Computed values

| formula | symmetry | case | theory | remark | result | lab value |
|---|---|---|---|---|---|---|
| YSc2InN4 | #139 | uniaxially strained by -2.4% along [110] | PBE | - | unit-cell edge length a 4.638 angstrom; unit cell dimension c 9.371 angstrom; theoretical density 5.763 g cm⁻³; mean NN distance 2.319 angstrom; shortest center-to-vertex distance in the Y coordination polyhedron 2.319 angstrom; maximum first-shell bond length around yttrium 2.336 angstrom | - |
| Ni2Ge (dinickel germanide) | #194 | pressurized to 1.5 GPa | LDA (VWN) | - | DOS within ~0.2 eV of EF 0.608 states/eV per atom | - |
| ZnSiN2 (zinc silicon nitride) | #160 | - | PBEsol | doubtful | total (electronic + ionic) dielectric constant 10.8 | - |
| Zn2Bi | P6/mmm | - | r2SCAN | - | computed E_gap 0.00 eV | - |
| Tl2Pb2FeO6 | #139 | - | PBE | - | computed E_gap 0.00 eV | - |
| zinc-blende SiGe | F-43m | - | SevenNet-l3i5 (machine-learned potential) | - | mean atomic volume 21.9 Å³ per atom | - |
| Sn3Si | #156 | (0001) biaxial strain, ε = -1% | PBE+D3 | - | mean atomic volume 31.4 Å³ per atom | - |
| Pb4S2SeTe | Pm | - | rev-vdW-DF2 | - | mean atomic volume 30.1 Å³ per atom | - |
| Mo2S2SeTe | #156 | - | PBE | doubtful: it includes the strain energy of another functional's geometry | formation energy per atom -0.62 eV/atom | - |
| YScGaN3 | #107 | lattice fixed to that of YScAlN3 | PBEsol | - | electron effective mass 0.24 m_0 | - |
| C2Si | #156 | (0001) biaxial strain, ε = -1.2% | Tersoff (force field) | - | lowest zone-centre optic mode frequency (negative when imaginary) 279.8 cm^-1 | - |
| W3Mo2 | Fmmm | -1.2% biaxial strain in the (100) plane | PBE | - | mean atomic volume 15.8 Å³ per atom | - |
| V2Zn9Al3 | #164 | - | PBE | - | unit-cell edge length a 5.477 angstrom; unit cell dimension c 8.665 angstrom | - |
| In4Al2P3Sb2As | Cm | - | PET-OMAD-S (machine-learned potential) | - | lowest zone-centre optic mode frequency (negative when imaginary) 32.79 cm^-1 | - |
| GeZr2O6 | #21 | - | rigid-ion Morse (force field) | - | bulk modulus B 86 GPa | - |
| Ag2PbO2 (silver plumbite) | #15 | (001) biaxial strain, ε = -3% | r2SCAN | - | mean atomic volume 17.2 Å³ per atom | unstrained Ag2PbO2 (C2/c): volume 17.34 Å³/atom (diffraction) |
| CuAu-ordered Ga2AsSb | #115 | - | PBE | - | bulk modulus B 53 GPa | - |
| Fe3Co2Ni2 | Cm | +4.5% biaxial strain in the (010) plane | EAM (force field) | - | elastic strain energy 37.21 meV atom⁻¹; mean in-plane stress (negative in compression) 10.57 GPa | - |
| Ag5NiSn2 | #25 | - | SevenNet-l3i5 (machine-learned potential) | - | formation energy per atom -0.01 eV/atom | - |
| SnSi2 | #44 | sheared by +2.25% between the [010] and [001] axes | rev-vdW-DF2 | - | hole effective mass mh* harmonically averaged over directions 0.128 m_0; elastic strain energy 2.148 meV atom⁻¹; σ_shear 1.212 GPa | - |
| HfZrS3Se | #156 | - | LDA | - | computed E_gap 0.29 eV | - |
| NbWV2S8 | #187 | ferromagnetic order | PBE+D3(BJ) | - | formation energy per atom -1.01 eV/atom | - |
| GeSi7 | R3 | +2.4% biaxial strain in the (0001) plane | optB88-vdW | - | DOS within ~0.2 eV of EF 0.098 states/eV per atom | - |
| Ge2SnSiO8 | Immm | -0.8% biaxial strain in the (010) plane | rigid-ion Morse (force field) | - | mean atomic volume 9.7 Å³ per atom | - |
| Hg2STe | #115 | uniaxial ε_[001] = +1.5%, ε⊥ = 0 | PBEsol0 | - | computed smallest valence-to-conduction band gap at the same k-point 0.571 eV | - |
| Mg2SiGeO6 | #146 | - | GW (G₀W₀@PBEsol) | - | computed smallest valence-to-conduction band gap at the same k-point 6.967 eV | - |
| La4AgGaO8 | #12 | - | SevenNet-0+D3(BJ) (machine-learned potential) | without LO-TO splitting | highest-frequency Γ mode without LO–TO splitting 611 cm^-1 | - |
| MgSnN2 (magnesium tin nitride) | #156 | - | revPBE | doubtful | G_Hill 52.54 GPa; Hill-averaged Young's modulus 134.8 GPa; elastic stiffness constant C11 185.8 GPa; elastic stiffness constant C12 79.28 GPa; elastic stiffness constant C13 55.30 GPa; elastic stiffness constant C33 182.3 GPa | - |
| Mg2PbSbBr3 | #123 | - | PET-OMat-S (machine-learned potential) | - | formation energy per atom -0.86 eV/atom | - |
| Ta2O5 (tantala) | #65 | relaxed from Cmmm | LDA | - | unit-cell edge length a 3.822 angstrom; unit-cell parameter b 12.95 angstrom; unit cell dimension c 3.848 angstrom; theoretical density 7.706 g cm⁻³; mean NN distance 1.927 angstrom; shortest interatomic distance involving Ta 1.895 angstrom | Ta2O5 (phase not stated): density 8.2 g/cm³ (given as specific gravity) |
| Ta3Mn3Sb2 | #25 | - | PBE | - | maximum first-shell bond length around antimony 3.008 angstrom | - |
| HfZrN2 | #123 | - | LDA | - | DOS within ~0.2 eV of EF 0.300 states/eV per atom; average electron speed at the Fermi level 10.34 10⁵ m/s; G_Hill 173.4 GPa; Hill-averaged Young's modulus 435.2 GPa; elastic stiffness constant C11 518.6 GPa; elastic stiffness constant C12 258.8 GPa | - |